DFT results

PBE predicts that orthorhombic VNiB2 (vanadium nickel boride) in Pmma has a cell volume per atom of 8.7 Å3/atom.

r²SCAN gives monoclinic Sc3Zr5Co4Si8 (scandium zirconium cobalt silicide) in Pm a cell volume per atom of 16.1 Å3/atom.

PBE predicts that tetragonal LiFeAs (lithium iron arsenide) in P4/nmm has a cell volume per atom of 14.8 Å3/atom. When it is measured, the volume is 14.94 Å³/atom (100 K, diffraction).

r²SCAN predicts that C15 CaPd2 in Fd-3m has a cell volume per atom of 18.8 Å3/atom.